Simulation summary

HSE06@PBE gives a 2D form of CdH4MgO4 (+1% biaxial strain in its plane) an electron affinity (EA) of 1.38 eV.
PBE+U predicts that Sr3IrFeO6 (space group R-3c) has a formation energy per atom of -2.39 eV per atom.
vdW-DF2 gives AlB3N4 (space group Pmm2) (at 4.5 GPa) (remark: doubtful) a hole effective mass (harmonic mean over directions) of 1.201 m_e.
PW91 predicts that ITa2 (space group C2/m) has a volume per atom of 21.9 Å^3/atom.
PBE+D3 gives pyrite-type magnesium ditelluride (+3% biaxial strain in the (111) plane) (remark: doubtful) a hole effective mass (harmonic mean over directions) of 0.526 m_e.
PET-OMat-S (machine-learned potential) predicts that MoSiC2 (space group P-4m2) has a Hill-averaged shear modulus GH of 53.88 GPa, a Young's modulus (Voigt–Reuss–Hill average) of 148.8 GPa, an elastic tensor component C11 of 283.9 GPa, an elastic tensor component C12 of 139.6 GPa, an elastic tensor component C13 of 174.6 GPa and an elastic tensor component C33 of 356.8 GPa.
LAK predicts that B2NP (space group R3m) (+2.4% uniaxial strain along [0001], other dimensions held) has a calculated lowest direct bandgap of 1.510 eV.
DFT-PBEsol predicts that ZnCd5Te6 (space group P31m) (+1% biaxial strain in the (0001) plane) has a ΔE vs. the undeformed cell of 1.542 meV atom⁻¹ and an average in-plane stress (tensile positive) of 0.742 GPa.
MACE-MPA-0 (machine-learned potential) gives AsGe2Sn (space group Pmm2) a formation energy per atom of 0.17 eV per atom.
CHGNet 0.3.0 (machine-learned potential) predicts that LaNaO6Zr2 (space group Pmma) (+2.4% biaxial strain in the (010) plane) has a ΔE vs. the undeformed cell of 12.06 meV atom⁻¹ and an average in-plane stress (tensile positive) of 5.737 GPa.
PBE+D3(BJ) gives MoReSe8W2 (space group P3m1) a density of states within about 0.4 eV of the Fermi energy of 0.253 states/eV per atom, a spin polarisation in the vicinity of the Fermi level of 10.54 % and a maximum local spin moment of 0.235 μ_B.
DFT-r2SCAN gives Ag3Co2CuSn2 (space group Amm2) a total magnetic moment per atom of 0.41 μB per atom.
DFT-PBEsol gives Cs2AgSbI6 (cesium silver antimony iodide) (space group P4/mmm) a formation energy per atom of -0.97 eV per atom.
DFT-PBEsol gives Au2GaLi4Pb (space group R3m) a density of states within about 0.2 eV of the Fermi energy of 0.284 states/eV per atom.
DFT-PBEsol predicts that zinc-blende AlAs (space group F-43m) (-1.5% biaxial strain in the (110) plane) (remark: without LO-TO splitting) has a maximum zone-center phonon frequency (no LO-TO splitting) of 364 cm-1. In the lab, unstrained AlAs (zinc blende, F-43m) shows a highest zone-centre phonon of 363 cm⁻¹ (Raman).
DFT-r2SCAN predicts that N2TiW (space group R-3m) has a formation energy per atom of -0.94 eV per atom.